## perovskite sodium trifluoromanganate
HSEsol results
remark: in its own antiferromagnetic order
magnetic moment: 0.00 μB/atom

## baghdadite (ZrCa3Si2O9)
B3LYP results
unit-cell parameter a: 7.409 angstrom
length of lattice vector b: 10.316 angstrom
c lattice constant: 10.495 angstrom
unit cell parameter beta: 91.06 °

## trippkeite (copper(II) metaarsenite)
HSE06+D3, on the crystal relaxed again in that results
remark: relaxed again to a volume 8% smaller than its ground state's
G_iso: 18.2 GPa
isotropic Young's modulus: 47.7 GPa
polycrystalline Poisson's ratio ν: 0.308
elastic stiffness constant C11: 42.0 GPa
elastic stiffness constant C12: 35.9 GPa
elastic stiffness constant C13: 20.4 GPa

## cristobalite-type BPO4 (I-4)
DFT-LDA results
volume per atom: 10.3 Å³ per atom
experiment: volume 10.38 Å³/atom (diffraction)